cubic MoZn7 (Fm-3m), neutral interstitial carbon (C_{i}), supercell size: 32 atoms, chemical potential limit: Mo-rich / SevenNet-0 (machine-learned potential) / energy of formation 2.2 eV
cubic antiperovskite Ca3NP / DFT-PBE / Hill-averaged shear modulus G_H 53.77 GPa / polycrystalline Young's modulus (Hill) 125.6 GPa / elastic stiffness c11 147.0 GPa / elastic stiffness c12 21.00 GPa / elastic stiffness c44 48.36 GPa / Poisson's ratio (Voigt–Reuss–Hill average) 0.168
alpha-quartz germanium oxide(0001) slab (P3221), 19.0 Å thick film / DFT-PBE (remark: doubtful: it includes the strain energy of another functional's geometry) / surface formation energy 0.7 J/m^2
SnZnSe2 (R3m) / PBE+D3(BJ) / lattice constant a 3.977 Å / lattice constant c 23.41 Å / density 5.313 g/cm3 / average nearest-neighbor distance 2.561 Å / average spacing between adjacent layers 7.804 Å
cubic perovskite strontium titanium oxide, indium substitutional on titanium (In_{Ti}), on 1 of 8 sublattice sites / WC (remark: doubtful) / net μ_spin per cell 0.232 Bohr magnetons / maximum local spin moment 0.020 Bohr magnetons
Mg2Ge3O8, (100)-oriented film, thickness ≈ 10 Å, indices referred to the ordered cell, Sn substituted for the outermost Mg / PBE+D3(BJ) / valence band maximum below the vacuum level 6.1 eV
MoSTe (Cm), sheet, 1 layer / HSE06@PBE / EA 3.6 eV
tetragonal Hg2TeSe (P-4m2) / revPBE (remark: doubtful: it includes the strain energy of another functional's geometry) / ΔE_mix vs. F-43m HgSe and F-43m HgTe 9.820 meV atom⁻¹
FeNi3 (Fm-3m) / WC / mean atomic volume 11 Å^3/atom [experiment: FeNi3 (Pm-3m): volume 11.14 Å³/atom (diffraction)]
orthorhombic Ni2CuSn(100) slab (Ama2), 8.6 Å thick film / DFT-PBE / DOS near E_F (about ±0.2 eV) 0.708 states/eV per atom
orthorhombic Ge2NI (Pmn21) / rev-vdW-DF2 / theoretical minimum direct energy gap 0.987 eV
filled skutterudite LaRu4P12, manganese substitutional on ruthenium (Mn_{Ru}), on 1 of 8 sublattice sites / DFT-r2SCAN / lattice constant a 8.088 Å / mean distance between the dopant and its 6 nearest neighbours 2.383 Å / per-atom volume change ΔV/V_0 0.104 %